[Stillinger-Weber (force field)] HgSe2Zn (space group #156), pressure: 0.5 GPa: atomic volume = 25 Å³/atom
[r2SCAN+rVV10] matlockite-type bismuth oxychloride: atomic volume = 19 Å³/atom; vs experiment: volume 18.52 Å³/atom (diffraction)
[rigid-ion Morse (force field)] BST50 (space group #123), pressure: 12 GPa: atomic volume = 12 Å³/atom
[GGA-PBE] Cd3P4Zn3 (space group #111): atomic volume = 22 Å³/atom
[GGA-PBEsol] Al3N7Sc4 (space group #166), under biaxial strain of +1% in the (0001) plane: atomic volume = 10 Å³/atom
[GGA-PBE] In2SbAs (space group Pmm2): atomic volume = 33 Å³/atom
[SevenNet-l3i5 (machine-learned potential)] wurtzite GaN (space group P63mc): atomic volume = 12 Å³/atom; vs experiment: volume 11.52 Å³/atom (diffraction)
[PBE+U] Na4V3MnO8 (space group P-1): atomic volume = 11 Å³/atom
[GGA-PBEsol] LiNiO7P2 (space group #5): atomic volume = 10 Å³/atom
[BLYP] NaLiNb2O6 (space group R3): atomic volume = 12 Å³/atom
[PET-MAD-S 1.6 (machine-learned potential)] Cu2Se2Tl (space group #139), under biaxial strain of -2.4% in the (100) plane: atomic volume = 21 Å³/atom
[PET-OMAD-S+D3(BJ) (machine-learned potential)] antimony selenide (space group #12): atomic volume = 24 Å³/atom; vs experiment: Sb2Se3 (Pnma): volume 27.09 Å³/atom (diffraction)